Task: estimate the HSE result for the (010) surface of AgCuO2 (P21/c) (6.5 Å film).
Answer: calculated minimum direct band gap 0.712 eV

Task: estimate the GGA-PBEsol result for the (110) surface of CrMoAs2 (Pmc21) (14.5 Å film) (remark: doubtful).
Answer: near-Fermi-level density of states (DOS, window half-width ≈ 0.2 eV) 0.759 states/eV per atom, near-E_F spin polarization -5.17 % and highest spin moment of any atom 1.829 Bohr magnetons

Q: What does vdW-DF2 give for the (10-10) surface of Hf2Si (P-62m) (6.3 Å film) (remark: doubtful: it includes the strain energy of another functional's geometry)?
A: The E_surf is 1.96 J/m2.

Task: estimate the HSE result for Co1 Pd2 (C2/m).
Answer: near-Fermi-level density of states (DOS, window half-width ≈ 0.2 eV) 0.305 states/eV per atom, near-E_F spin polarization -31.97 % and highest spin moment of any atom 2.483 Bohr magnetons

Task: estimate the HSE result for ordered Sc5Ag4Sn0.5Si0.5 (I4/mmm).
Answer: volume 20.2 Å3/atom

Task: estimate the GGA-PBEsol result for Sc2Mn2SiGe (Pmn21) (remark: not the ground state).
Answer: near-Fermi-level density of states (DOS, window half-width ≈ 0.4 eV) 0.874 states/eV per atom, near-E_F spin polarization -16.12 %, highest spin moment of any atom 1.900 Bohr magnetons and formation energy referenced to the Pnma phases of ScMnSi and ScMnGe 1.309 meV/atom

Task: estimate the HSE result for S1 Se1 Sr3 Te1 (C2/m) (remark: doubtful).
Answer: m_e* 0.38 m_0

Task: estimate the HSE result for Al1 Ga2 Pd4 Sc1(10-10) surface (R-3m) (d_slab = 5.1 Å).
Answer: calculated band gap 0.00 eV

Q: What does HSE06+D3(BJ) give for the La_Ti defect in 1T-TiS2 (1 in every 9 substituted)?
A: The substitutional energy is 0.82 eV.

Q: What does rVV10 give for a 2D sheet of C1 Si1 (R3m) (2L) (remark: doubtful)?
A: The electron affinity is 2.80 eV.
In the lab, C1 Si1 (6H, P63mc) shows an electron affinity of 3.3 eV.

Q: What does PET-OMat-S (machine-learned potential) give for Pt3 V1(311) surface (Pm-3m) (d_slab = 3.5 Å)?
A: The E_surf is 2.04 J/m2.

Task: estimate the rVV10 result for a 2D sheet of Hf3 Te2 (I4/mmm) (layer count 1).
Answer: cleavage energy E_cl 0.54 J/m2

Task: estimate the HSE result for C1 Hf2 Ni1(110) surface (Cmcm) (d_slab = 6.5 Å).
Answer: near-Fermi-level density of states (DOS, window half-width ≈ 0.2 eV) 0.359 states/eV per atom

Q: What does optPBE-vdW give for the V_Hf (q = 0) defect (site 2 of 2) in C1 Hf2 Sn1 (R3m) (28-atom cell, chemical potentials of the pure elements) (remark: doubtful: it includes the strain energy of another functional's geometry)?
A: The defect formation enthalpy ΔH_f is 3.69 eV.

Task: estimate the N12-SX result for the Re_Pt defect in 1T-PtS2 (1 in every 9 substituted).
Answer: calculated maximum bandgap in the neighbourhood of the Fermi energy 1.245 eV, calculated gap between the highest occupied and lowest unoccupied levels 1.245 eV, total spin magnetic moment of the cell 3 Bohr magnetons and highest spin moment of any atom 2.667 Bohr magnetons
Experimentally, undoped PtS2 (P-3m1) has a band gap of 0.7 eV (powder, quoted from Hulliger).

Task: estimate the BEEF-vdW result for a sheet of CuC4N2H4Cl2 (C2/m) (1 layer).
Answer: electron affinity 5.22 eV

Task: estimate the HSE result for RhPd4Pt4 (Cm).
Answer: formation energy per atom 0.00 eV atom⁻¹

Q: What does r²SCAN give for a neutral Rb-on-Ag antisite in Rb2AgCrCl6 (Fm-3m) (40-atom cell)?
A: The average displacement of first-nearest-neighbor atoms away from the defect site is 0.162 Å and the maximum change in position of a host atom is 0.624 Å.

Q: What does r2SCAN+rVV10 give for Cd substituting for Fe in LiLa2FeO6 (R-3) (1 in 4) (remark: not the ground state)?
A: The total spin magnetic moment of the cell is 10 Bohr magnetons and the highest spin moment of any atom is 2.452 Bohr magnetons.

Task: estimate the r²SCAN result for the B_i (q = 0) defect in Cr1 Mo1 Pt14 (P4/mmm) (supercell size: 32 atoms).
Answer: maximum change in position of a host atom 0.147 Å

Q: What does HSE give for Cu1 F6 Ni1 Sr1(100) surface (C2) (d_slab = 8.1 Å)?
A: The E_surf is 0.46 J/m2.

Task: estimate the GGA-PBEsol result for Al5 Fe1 Ru4 (P4/mmm).
Answer: lowest q = 0 optical phonon frequency ν_opt (minus sign if imaginary) 88.35 cm-1

Q: What does r²SCAN give for Cs1 H2 K1 Pd1(110) surface (I4mm) (d_slab = 9.0 Å)?
A: The electron affinity is 1.44 eV.

Q: What does r²SCAN give for C1 P1 Sc3(110) surface (Cmcm) (d_slab = 6.6 Å)?
A: The calculated band gap is 0.00 eV.

Task: estimate the r2SCAN+rVV10 result for Ge2 Se3 (R-3m).
Answer: unit cell dimension a 3.714 Å and lattice constant c 27.80 Å

Task: estimate the r²SCAN result for the (110) surface of RuCuAl3 (I4mm) (4.4 Å film).
Answer: E_vac − E_F 4.60 eV

Task: estimate the r²SCAN result for the V_Ag (q = 0) defect (site 1 of 2) in Ag2 S3 Se1 Sn1 Sr1 (P1) (32-atom cell, chemical potentials of the pure elements).
Answer: defect formation enthalpy ΔH_f 0.33 eV

Q: What does AM05 give for a film with its surfaces parallel to the (110) planes of Au4 Mn1 Y1 (thickness: approx. 8 Å)?
A: The magnetic moment is 0.70 μB per atom.

Task: estimate the DFT-LDA result for the Pd_i (q = 0) defect in Ca2 Pd9 Zr1 (P4/mmm) (supercell size: 24 atoms).
Answer: near-Fermi-level density of states (DOS, window half-width ≈ 0.4 eV) 0.658 states/eV per atom

Q: What does r²SCAN give for Li substituting for Ga (5-fold site) in La2Rh4Ga3Al (C222) (1 in 9)?
A: The unit cell dimension a is 6.124 Å, the unit cell dimension b is 6.114 Å, the lattice constant c is 10.02 Å, the doped-site bond distance d_avg, averaged over the 5 nearest neighbours is 2.526 Å and the ΔV_atom/V_atom is -0.340 %.

Task: estimate the GGA-PBEsol result for ordered Si0.5Ge0.25Sn0.25 (Fmm2).
Answer: volume 25.3 Å3/atom

Task: estimate the DFT-LDA result for Ge1 Mn1 O3(001) surface (C2/c) (d_slab = 10.3 Å) (remark: not the ground state).
Answer: electron affinity 4.60 eV